ZrNbCN (P3m1, No. 156) was studied in SevenNet-l3i5 (machine-learned potential), where its G_VRH equals 139.1 GPa, its polycrystalline Young's modulus (Hill) equals 358.0 GPa, its elastic modulus C11 equals 454.1 GPa, its elastic modulus C12 equals 190.5 GPa, its elastic modulus C13 equals 184.7 GPa and its elastic modulus C33 equals 491.6 GPa.
In the lab, SiO2 (phase not stated) shows a band gap of 9.0 eV (300 K). Within HSE06@PBE, β-cristobalite SiO2 (I-42d) is found to have a calculated energy band gap of 7.6 eV.
ZnCdTe2 (P-4m2, No. 115) was studied in PBEsol+D3(BJ), where its V/N equals 30 Å3/atom.
LaMgBN (P4/nmm) was studied in r2SCAN, where its V/N equals 16 Å3/atom.
In the lab, unstrained BaS (NaCl structure, Fm-3m) shows a smallest direct gap of 3.94 eV (2 K, at X). BaS (barium sulphide) (Fm-3m, No. 225) (on the lattice of PbS) was studied in GW (G0W0@PBE), where its calculated minimum direct energy gap equals 2.697 eV.
VMoN2 (Imm2, No. 44) was studied in r2SCAN, where its lowest optical phonon frequency at Γ (imaginary shown as negative) equals 262.2 cm⁻¹.
Within SCAN, ScInGaN3 (P3m1, No. 156) is found to have an average electron effective mass of 0.40 m0.
Within CHGNet 0.3.0 (machine-learned potential), rutile SnO2 (P42/mnm) (-3% biaxial strain in the (001) plane, other dimensions held) is found to have an E(ε) − E(0) of 28.94 meV per atom and a mean in-plane stress σ_∥ (positive = tensile) of -13.03 GPa.
WMoIrPt (Pmm2, No. 25) was studied in PBEsol, where its near-Fermi-level density of states (DOS, window half-width ≈ 0.2 eV) equals 0.505 states/eV per atom, its mean Fermi speed equals 5.303 10⁵ m/s, its G_VRH equals 192.2 GPa, its polycrystalline Young's modulus (Hill) equals 484.1 GPa, its free-carrier plasma energy averaged over all directions equals 5.449 eV and its ⟨ρλ⟩ (orientational average) equals 9.946 10⁻¹⁶ Ω m².
Experiment gives AuIn2 (Fm-3m) a volume of 22.91 Å³/atom (diffraction). Within WC, blue gold (AuIn2) is found to have a V/N of 23 Å3/atom.
Within PBE+D3(BJ), hexagonal sodium antimonide (P6_3/mmc, No. 194) is found to have a m_h* (harmonic average over directions) of 0.232 m0.
Within PET-MAD-S 1.6 (machine-learned potential), InScAl2N4 (R-3m, No. 166) is found to have a lowest optical phonon frequency at Γ (imaginary shown as negative) of 124.6 cm⁻¹.
Within PBEsol, Pt3Ir (P-6m2, No. 187) is found to have a V/N of 15 Å3/atom.
purple plague (AuAl2) (Fm-3m) was studied in EAM (force field), where its lowest optical phonon frequency at Γ (imaginary shown as negative) equals 166.5 cm⁻¹.
Within r2SCAN, ZrTaAl2 (P4/mmm, No. 123) is found to have a V/N of 18 Å3/atom.
In the lab, SnAs (Fm-3m) at ambient pressure shows a = 5.724 Å (powder X-ray diffraction). Within PBEsol, rock-salt tin arsenide (at 4.5 GPa) is found to have an a of 5.611 Å, a density ρ of 7.282 g/cm^3, a mean nearest-neighbour (NN) spacing of 2.805 Å, a shortest bond length from Sn to its first coordination sphere of 2.805 Å, a d_max from Sn to its first coordination shell of 2.805 Å and a ΔV/V_0 of -5.249 %.
Within mBJ, rock-salt barium telluride (Fm-3m, No. 225) (+2% biaxial strain in the (110) plane) is found to have a m_h* (harmonic average over directions) of 0.482 m0.
When unstrained GaAs (F-43m) is measured, the volume is 22.59 Å³/atom (diffraction). Within PET-OMAD-S (machine-learned potential), zinc-blende GaAs (F-43m) (+1.2% uniaxial strain along [110]) is found to have a V/N of 23 Å3/atom.
Within PBEsol, AuCu3-type LaPd3 is found to have an electrical resistivity at 300 K of 7 μΩ-cm.
Within r2SCAN, AgNCO (R3m) is found to have a density ρ of 4.207 g/cm^3, a mean nearest-neighbour (NN) spacing of 1.495 Å, an a of 3.645 Å, a lattice parameter c of 15.43 Å and an average nearest-neighbor distance at the 6-coordinate Ag site of 2.519 Å.
Within PBEsol, L11 PtCu (at 10 GPa) is found to have a ΔV/V_0 of -3.872 %.
K2MgZnF6 (Fm-3m, No. 225) was studied in LDA, where its transverse wave speed c_T in a polycrystalline solid equals 3.471 km s⁻¹ and its Debye temperature derived from elastic moduli equals 499.8 K.
akimotoite (magnesium metasilicate) (R-3, No. 148) was studied in PBE (remark: doubtful), where its m_h* (harmonic average over directions) equals 2.284 m0.
When PbTiO3 (P4mm) is measured, the volume is 12.62 Å³/atom (298 K, diffraction). tetragonal PTO was studied in PBEsol, where its V/N equals 13 Å3/atom.
Li2AlZn (F-43m, No. 216) (1 + 1 superlattice) was studied in PBE+D4, where its near-Fermi-level density of states (DOS, window half-width ≈ 0.4 eV) equals 0.234 states/eV per atom.
Si3GeO8 (Immm, No. 71) was studied in RPBE, where its average electron effective mass equals 0.46 m0.
MgGeSe3 (R-3) was studied in PET-OMAD-S (machine-learned potential), where its G_VRH equals 21.99 GPa, its polycrystalline Young's modulus (Hill) equals 58.89 GPa, its elastic modulus C11 equals 103.3 GPa, its elastic modulus C12 equals 50.15 GPa, its elastic modulus C13 equals 40.50 GPa and its elastic modulus C33 equals 84.41 GPa.
NaInO2 (sodium indate) (R-3m, No. 166) (-1.5% uniaxial strain along [0001]) was studied in PBE+D4 (remark: doubtful), where its m_h* (harmonic average over directions) equals 1.552 m0.
Within PBE, hcp Mg (P63/mmc) is found to have a near-Fermi-level density of states (DOS, window half-width ≈ 0.2 eV) of 0.418 states/eV per atom and a mean Fermi speed of 9.961 10⁵ m/s.
Within optB88-vdW, C15 HfW2 (Fd-3m) is found to have a near-Fermi-level density of states (DOS, window half-width ≈ 0.2 eV) of 0.436 states/eV per atom.
GeSiC2 (R3m, No. 160) (-2.4% biaxial strain in the (11-20) plane) was studied in PBEsol, where its lattice parameter c equals 15.76 Å, its density ρ equals 4.673 g/cm^3, its mean nearest-neighbour (NN) spacing equals 1.737 Å, its shortest bond length from C to its first coordination sphere equals 1.562 Å, its d_max from C to its first coordination shell equals 1.562 Å and its strain component in the direction normal to (11-20) equals 0.790 %.
Experimentally, ZrAg (P4/nmm) has a volume of 19.85 Å³/atom (diffraction). Within r2SCAN, B11 ZrAg (P4/nmm, No. 129) is found to have a V/N of 20 Å3/atom.